Simulation summary

compound; space group; lab value; theory; atomic volume [Å³ per atom]
tetragonal AlNbZn2; No. 123; -; DFT-r2SCAN; 15.0
rhombohedral BiTe; No. 166; BiTe (P-3m1): volume 33.94 Å³/atom (diffraction); DFT-r2SCAN; 36.0
rhombohedral Mo2N6Nb5Pd2; No. 160; -; r2SCAN+rVV10; 11.6
Tb4ReGa12; Im-3m; -; DFT-r2SCAN; 18.6
monoclinic AlLiS3Zn; No. 4; -; DFT-r2SCAN; 19.7
Sc4Nb4F27; P-1; -; DFT-r2SCAN; 14.2
monoclinic Ba2Bi2O5; No. 14; -; DFT-HSE06; 19.1
tetragonal CaTiO3; I4/mcm; volume 11.76 Å³/atom (298 K, diffraction); DFT-r2SCAN; 11.2
Zn3AsTe2; P-3m1; -; r2SCAN+rVV10; 26.2
triclinic Al3BaLiN4; No. 2; -; r2SCAN+rVV10; 12.0
LaHfTaO6; Pna21; -; DFT-HSE06; 13.3
CY2 electride; No. 166; volume 22.71 Å³/atom (diffraction); DFT-r2SCAN; 23.2
orthorhombic BiLiS2; No. 43; -; DFT-r2SCAN; 21.7
Ra2Ba2O(O2)3; P4/mmm; -; DFT-HSE06; 18.4
tetragonal As32BiCd15CuGe15; No. 81; -; HSEsol; 24.7
orthorhombic BiCa23O32RbZr3; No. 38; -; r2SCAN0; 14.7
tetragonal AgAl2CuS4; No. 82; -; DFT-r2SCAN; 19.7
tetragonal Si2Ti3; No. 127; -; DFT-r2SCAN; 15.1
triclinic B4La2O9; No. 2; -; DFT-r2SCAN; 10.3
Ag4Cd2Al3; R3m; -; DFT-r2SCAN; 17.4
rhombohedral Sb2Se2Te; No. 160; volume 28.79 Å³/atom (diffraction); r2SCAN+rVV10; 29.1
monoclinic Ac2N3Sc; No. 15; -; DFT-r2SCAN; 18.7
rhombohedral BiC6N12Y3; No. 146; -; DFT-r2SCAN; 16.6
HfTiO4; C2/c; -; DFT-r2SCAN; 10.5